Calculated properties

Q: What does r2SCAN, against HSE06's band edges give for Ni on the Ge site (NiGe) in orthorhombic CdAg2GeS4 [#33]?
A: The donor CTL below the CB minimum is 1.58 eV, the EA − EV is 0.88 eV and the distance of the deepest charge transition level from the closer band edge is 0.88 eV.

Task: estimate the r²SCAN result for trigonal Ta32MgBa7O88 [#149].
Answer: cell volume per atom 13.3 A^3/atom

Q: What does r²SCAN give for cubic Co16Sc6Si7 [#225]?
A: The transport spin polarisation Pt (negative for minority spin) is 0.00 %, the minimum directional plasma frequency is 1.44 eV, the free-carrier plasma frequency along the direction where it is highest is 1.44 eV, the ρλ is 31.9 10⁻¹⁶ Ω m², the resistivity × electron MFP, best axis is 31.9 10⁻¹⁶ Ω m² and the highest ρλ among the transport axes is 31.9 10⁻¹⁶ Ω m².

Task: estimate the HSE06 result for rhombohedral Nb6SrK2Cl18 [#148].
Answer: cell volume per atom 25.2 A^3/atom
As measured, it has a volume of 24.00 Å³/atom (273 K, diffraction).

Q: What does r²SCAN give for rhombohedral Al7Ag2Ca3 [#166]?
A: The calculated band gap is 0.00 eV.

Q: What does RPBE give for the (20-21) surface of LaPt6Ga4 [P-6m2]?
A: The RPBE-calculated nitrogen adsorption energy ΔE_N* is 0.81 eV.

Q: What does r²SCAN give for orthorhombic Sn2NiSr [#63]?
A: The bulk modulus is 64 GPa.

Q: What does r²SCAN give for interstitial H in GeSi7 [P-43m]?
A: The interstitial hydrogen binding energy is -1.56 eV, the V(host + one H atom) − V(host) is 7.5 Å3 and the ΔM_tot of the cell on adding one H atom is 0.00 μ_B.

Q: What does r²SCAN give for orthorhombic AlFeU(122) [#38]?
A: The γ_surf is 1.50 J m-2.

Q: What does r²SCAN give for orthorhombic CuPd3La4 [#25] (face: (0 0 1))?
A: The weighted surface energy of the Wulff shape is 0.85 J m-2, the percentage area of the main crystallographic form in the equilibrium habit is 43 %, the flatness of the equilibrium crystal shape is 1.14, the degree of elongation of the equilibrium particle shape is 1.05, the sphericity (Wulff construction) is 0.91 and the E_f of a 5 nm nanoparticle is -0.485 eV per atom.

Q: What does RPBE give for tetragonal TiCu4S4(001) [#121]?
A: The DFT-RPBE CO adsorption energy is -0.40 eV.

Task: estimate the r²SCAN result for orthorhombic MoTiB2(111) [#38] (slab: large).
Answer: C adsorption energy (r2SCAN) 0.62 eV, O adsorption energy (r2SCAN) -1.84 eV and difference in adsorption energies (C minus O) at the r²SCAN level 2.457 eV

Q: What does r2SCAN+rVV10 give for orthorhombic GaY3O(010) [#63]?
A: The γ_surf is 1.22 J m-2.

Q: What does r²SCAN give for rhombohedral Al9La5 [#166]?
A: The G is 41 GPa and the Young's modulus E is 102 GPa.

Task: estimate the r²SCAN result for hexagonal AlZr2B6 [#191].
Answer: ΔHf -0.67 eV per atom

Task: estimate the r2SCAN+U result for a neutral Ni vacancy in Ni4TiGeO8 [F-43m].
Answer: vacancy-induced Δμ_tot 1.65 μ_B